DFT results

GGA-PBEsol run on Heusler MnCo2Si (Fm-3m), Au substituting for Si, 1 in 8 finished: ΔE_sub = 2.5 eV
r2SCAN+rVV10 run on quadruple perovskite YFe4Cu3O12 (Im-3), neutral Fe vacancy, 40-atom cell, from the pure elements finished: formation energy = 4.9 eV
r²SCAN run on Ti2MoIr3Si3 (Amm2) finished: formation energy = -0.9 eV atom⁻¹
LDA run on Ni3Si (I4/mmm) finished: DOS within ~0.2 eV of E_F = 0.980 states/eV per atom
GGA-PBEsol run on CsTiSeS2 (P-1) (remark: doubtful) finished: electron band mass = 1.39 m_0
GGA-PBEsol run on Ga5PAs4(100) surface (Imm2), 6.0 Å thick film finished: γ_surf = 0.8 J/m²
r²SCAN run on ScS (P63/mmc) finished: volume = 18 Å^3/atom; vs measured: ScS (Fm-3m): volume = 17.23 Å³/atom (diffraction)
GGA-PBEsol run on ScRhAu2 (I4/mmm) finished: bulk elastic modulus = 173 GPa